Simulation summary

We ran HSE06+D3 on gamma-Ni31Si12 and found that its net magnetization is 0.00 μ_B/atom.
When L12 Fe3Pt is calculated with RPBE, the net magnetization is 2.18 μ_B/atom. Measurements on Fe3Pt (Pm-3m) find a saturation moment per atom of 2.24 μB (Cu3Au type, 0 K, ordered state).
When Sr3Cr2O8 (R-3m) is calculated with r2SCAN+D3, the net magnetization is 0.15 μ_B/atom. As measured, Sr3Cr2O8 (monoclinic, orbitally ordered, C2/c) has a saturation moment per atom of 0.1515 μB (single crystal, in a saturating field, 1.5 K, pulsed high-field magnetisation).
We ran revTPSS on CuSiO3·H2O (R-3) (remark: in its own antiferromagnetic order) and found that its net magnetization is 0.00 μ_B/atom.